Compound & Space group & Method & Bulk modulus [GPa] & experiment \\
\hline
orthorhombic MgRu$_2$Si & Cmcm, #63 & r2SCAN meta-GGA & 164 & - \\
orthorhombic Re$_2$O$_5$(SO$_4$)$_2$ & Pba2, #32 & r2SCAN+rVV10 & 23 & - \\
orthorhombic AsS & Pbcn, #60 & r2SCAN+D4 & 22 & AsS (P21/c): bulk modulus = 10.5 GPa (single crystal, hydrostatic single-crystal X-ray diffraction to 5.4 GPa) \\
hexagonal Sc$_4$Sb$_3$Te & P6$_3$/mmc, #194 & r2SCAN+rVV10 & 72 & - \\
monoclinic CuFeO$_3$ & C2/m, #12 & r2SCAN+U & 51 & - \\
Y6WO12 & R-3 & r2SCAN meta-GGA & 156 & - \\
triclinic Hg$_{15}$Cd$_{16}$MoO$_{16}$Se$_{16}$ & P1, #1 & r2SCAN meta-GGA & 59 & - \\
monoclinic Li$_7$Mg$_5$ & C2/m, #12 & r2SCAN+rVV10 & 24 & - \\
CuCd2GaTe4 & I-4 & r2SCAN meta-GGA & 47 & - \\
CaNiSi2O6 & C2/c & r2SCAN+U+rVV10 & 131 & bulk modulus = 124 GPa (single crystal, single-crystal X-ray P-V data to 7.76 GPa) \\
hexagonal Mn$_3$Fe$_2$Si$_3$ & P6$_3$/mcm, #193 & r2SCAN meta-GGA & 161 & - \\
monoclinic BaP$_3$ & P2$_1$/c, #14 & r2SCAN+rVV10 & 45 & - \\